First-principles data

r2SCAN+rVV10 predicts that Sb3O4F (space group P2/c) has a shear modulus of 24 GPa and a Young's modulus of 61 GPa.
r2SCAN gives NaBeAsO4 (space group I-4) a shear modulus of 41 GPa and a Young's modulus of 102 GPa.
r2SCAN+U gives tetragonal FeVSbO₆ (space group P4₂nm, #102) a shear modulus of 114 GPa and a Young's modulus of 293 GPa.
r2SCAN predicts that tetragonal BaCu₂O₂ (space group I4₁/amd, #141) has a shear modulus of 23 GPa and a Young's modulus of 62 GPa.
r2SCAN predicts that layered perovskite K₂MgF₄ has a shear modulus of 28 GPa and a Young's modulus of 72 GPa.
r2SCAN gives orthorhombic Ti₃MoIr₂ (space group Cmmm, #65) a shear modulus of 108 GPa and a Young's modulus of 279 GPa.
r2SCAN predicts that triclinic LiCdBO₃ (space group P-1, #2) has a shear modulus of 35 GPa and a Young's modulus of 92 GPa.
r2SCAN gives monoclinic Hf₃ZrN (space group Pm, #6) a shear modulus of 80 GPa and a Young's modulus of 200 GPa.
r2SCAN predicts that cubic SrVO3 (space group Pm-3m) has a shear modulus of 114 GPa and a Young's modulus of 287 GPa. As measured, it has a shear modulus of 90 GPa and a Young's modulus of 224 GPa.
r2SCAN+rVV10 gives Cd2Zn2TeSe3 (space group C2) a shear modulus of 20 GPa and a Young's modulus of 54 GPa.
r2SCAN+U gives rhombohedral MnSnF₆ (space group R-3, #148) a shear modulus of 20 GPa and a Young's modulus of 43 GPa.
r2SCAN predicts that orthorhombic Mg₂SiSe₄ (space group Pnma, #62) has a shear modulus of 27 GPa and a Young's modulus of 68 GPa.